| Crystal | Space group | Case | observed | Functional | Remark | Resistivity at 300 K [μΩ cm] |
|---|---|---|---|---|---|---|
| fcc iridium | Fm$\bar{3}$m | +3% (001) biaxial strain | unstrained Ir (Fm-3m): resistivity = 5.1 μΩ cm (295 K, residual resistivity subtracted) | DFT (PBEsol) | - | 5.7 |
| IrRhPt$_2$ | P3m1 | with the lattice vectors of IrRhAl$_2$ | - | DFT (PBEsol) | - | 20.9 |
| osbornite (titanium nitride) | - | at 4.5 GPa | TiN (face-centred cubic, Fm-3m) at ambient pressure: resistivity = 25 μΩ cm (298 K) | r2SCAN meta-GGA | - | 15.6 |
| Nb$_2$C (diniobium carbide) | P$\bar{3}$m1 | - | Nb2C (hcp, P63/mmc): resistivity = 65 μΩ cm (298 K) | DFT (PBEsol) | - | 34.7 |
| TaIr2Al | P4/mmm | - | - | r2SCAN meta-GGA | - | 8.5 |
| alpha-titanium | - | - | resistivity = 40 μΩ cm (hcp, 298 K) | DFT (PBEsol) | - | 52.1 |
| B2 RuAl | Pm-3m | - | resistivity = 14.3 μΩ cm (polycrystal, 300 K, van der Pauw) | r2SCAN meta-GGA | - | 6.9 |
| rock-salt YSe | Fm-3m | - | - | r2SCAN meta-GGA | - | 43.7 |
| TaNbMo$_2$ | Fm$\bar{3}$m | - | - | r2SCAN meta-GGA | - | 4.6 |
| Ta$_2$MoN$_3$ | P$\bar{6}$m2 | - | - | DFT (PBEsol) | doubtful | 75.0 |
| Nb2Hf2C3 | I4/mmm | on the lattice of Nb2W2C3 | - | DFT (PBEsol) | - | 40.0 |
| CuPt | P$\bar{6}$m2 | - | - | r2SCAN meta-GGA | - | 4.3 |